First-principles data

monoclinic NaCrOF₃ [#4] / PBE+U / lattice parameter a 5.261 Å / lattice constant b 5.069 Å / lattice parameter c 6.520 Å / interaxial angle β in the conventional cell 109.6 °
ZnS [P63/mmc] / PBE+D3(BJ) (remark: doubtful: it includes the strain energy of another functional's geometry) / formation enthalpy -0.6 eV/atom [measured: ZnS (zinc blende, F-43m): formation enthalpy -49.2 kcal/mol (298 K)]
K2TeBrF6 [Fm-3m], at 1 GPa / PBEsol / volume per atom 22 Å^3/atom
InLiP2O6 [C2] / PBE+D3(BJ) / CBM effective mass 0.67 mₑ
rhombohedral ordered Sc₀.₅In₀.₅N [#166] / PBEsol / lowest zone-center optical phonon frequency (negative if imaginary) 133.2 cm-1
rhombohedral CuAsTe₂ [#166] / MS2 (remark: doubtful) / mean carrier speed at the Fermi energy 8.113 10⁵ m/s
Bi2OS2, sheet / PBE / ionization energy 5.2 eV
Cs₂AgInCl₆ double perovskite / PBE+D3(BJ) (remark: without LO-TO splitting) / maximum zone-center phonon frequency (no LO-TO splitting) 271 cm-1 [measured: highest zone-centre phonon 298 cm⁻¹ (powder, Raman spectroscopy)]
trigonal zirconium titanium molybdenum nitride (ZrTiMoN₃) [#156] / PBEsol / formation enthalpy -1.4 eV/atom
orthorhombic hafnium platinum silicide (HfPtSi₂) [#31], -3.6% biaxial strain parallel to (001) / PBE / longest center-to-vertex distance in the Pt coordination polyhedron 2.840 Å / strain perpendicular to the (001) plane 5.271 %
WMoO6 [P4/mmm], at 16 GPa / r2SCAN / relative volume change -5.641 %
4H-SiC / RPBE / direction-averaged hole mass mh (harmonic mean) 0.633 mₑ [measured: hole mass 1 m_e (4H, 300 K)]
rhombohedral lithium tantalum oxide (LiTaO₃) [#167] / r2SCAN+D3(BJ) / calculated smallest valence-to-conduction band gap at the same k-point 3.859 eV [measured: LiTaO3 (R3c): smallest direct gap 4.9 eV (298 K)]
aluminum nitride (AlN), atomically thin sheet / PBE / mean 2D Young's modulus 114.3 N/m
Hf3ZrO8 [Amm2], -2.4% uniaxial strain along [010], other dimensions held / PBEsol (remark: doubtful) / direction-averaged hole mass mh (harmonic mean) 1.159 mₑ
orthorhombic intermetallic TiNbRu₂ [#51], +2% (001) biaxial strain, out-of-plane dimension fixed / PET-OMAD-S (machine-learned potential) / strain energy per atom 17.04 meV atom⁻¹ / avg. in-plane stress (+ = tension) 8.811 GPa
Ge8SSe7 [Pm] / rev-vdW-DF2 / CBM effective mass 0.23 mₑ
La2YLuO6 [P3m1], -0.5% uniaxial strain along [0001] / PBE / calculated smallest valence-to-conduction band gap at the same k-point 4.213 eV
Ruddlesden-Popper Sr₂SnO₄ [#139] / PBE / lattice parameter a 4.119 Å / lattice parameter c 12.66 Å / mass per unit volume 5.534 g/cm^3 / avg. NN distance rNN 2.163 Å / shortest O nearest-neighbour distance 2.060 Å / longest center-to-vertex distance in the O coordination polyhedron 2.083 Å [measured: a = 4.037, c = 12.53 Å (K2MgF4 type)]
rhombohedral ordered In₀.₅Ga₁.₅O₃ [#146] / PBE / volume per atom 11 Å^3/atom
SnCdO2 [P4mm], on the lattice of SnZnO2 / r2SCAN+D3(BJ) / calculated band gap Eg 0.6 eV
niobium tungsten selenide (NbWSe₄), atomically thin sheet, biaxially strained in plane by +1.5% / PBE+SOC / workfunction 5.4 eV
rhombohedral ordered NaTa₀.₅Nb₀.₅O₃ [#146] / HSE06@PBE / calculated band gap Eg 4.5 eV
MnNbP2 [P-3m1], at 1.5 GPa / AM05 / total magnetic moment per atom 0.4 μB per atom